Simulation summary

formula  space group  system  method  remark  result  lab value
BaTe2 (barium ditelluride)  #140  +2% biaxial strain in (001), no Poisson relaxation  r2SCAN  without LO-TO splitting  top zone-centre optical mode 175 cm^-1  -
LiGdGeO4  #62  -  PBE+U  -  magnetic moment 1.0 Bohr magnetons per atom  -
Sr2CaMoO6  #225  4 GPa  PBEsol  -  volume per atom 13 Å³/atom  Sr2CaMoO6 (P21/c) at ambient pressure: volume 13.79 Å³/atom (diffraction)
ordered Cd0.5Zn0.5S  #115  -  PET-OMAD-S (machine-learned potential)  -  lowest Γ-point phonon frequency excluding acoustic modes (imaginary reported as negative) 69.82 cm^-1  -
ZrTiCu2  Amm2  +1.6% biaxial strain in the (100) plane, other dimensions held  optB86b-vdW  -  near-Fermi-level density of states (DOS, window half-width ≈ 0.2 eV) 1.200 states/eV per atom; mean magnitude of the group velocity on the Fermi surface 1.889 10⁵ m/s  -
Mn2FeCo  #123  -  SevenNet-0 (machine-learned potential)  -  lowest Γ-point phonon frequency excluding acoustic modes (imaginary reported as negative) 80.74 cm^-1  -
ZrWGe2Si2  #38  -  PET-OMat-S (machine-learned potential)  -  heat of formation -0.2 eV atom⁻¹  -
ordered Al0.5Ga0.5P  #115  under biaxial strain of -3% in the (001) plane  GFN1-xTB (tight binding)  -  volume per atom 21 Å³/atom  -
MnVO4  #63  -  LDA  -  near-Fermi-level density of states (DOS, window half-width ≈ 0.4 eV) 0.425 states/eV per atom; spin polarisation of the electronic states near the Fermi level -72.43 %; maximum local spin moment 1.934 μ_B  -
ordered Sc0.5Al0.5N  #123  -  GW (G0W0 from LDA)  -  calculated E_g^dir 1.815 eV  -
SnWO5  #6  shear strain of +3% between the [001] and [010] directions  PBEsol  doubtful: the cells may differ in a second way, such as a distortion that only some of them made, so their differences needn't come from the stated change  strain energy 0.374 meV/atom  -
Sc2SSeTe  -  freestanding sheet  PBE  -  calculated electronic band gap 1.0 eV  -
cubic calcium titanate  -  -  PBEsol  -  lowest Γ-point phonon frequency excluding acoustic modes (imaginary reported as negative) -141.4 cm^-1  -
YAlO3 (yttrium orthoaluminate)  #62  -  r2SCAN  -  volume per atom 10 Å³/atom  YAlO3 (P63/mmc): volume 12.34 Å³/atom (diffraction)
MgW  #65  -  PBEsol  -  cell parameter a 3.355 Å; b lattice parameter 4.218 Å; c-axis length 4.698 Å; ρ 10.40 g cm⁻³; mean nearest-neighbour distance 2.695 Å; shortest Mg–neighbor distance in the first coordination shell 2.695 Å  -
Zr3SSe3Te2  -  freestanding sheet  PBEsol  -  vacuum work function 5.0 eV  -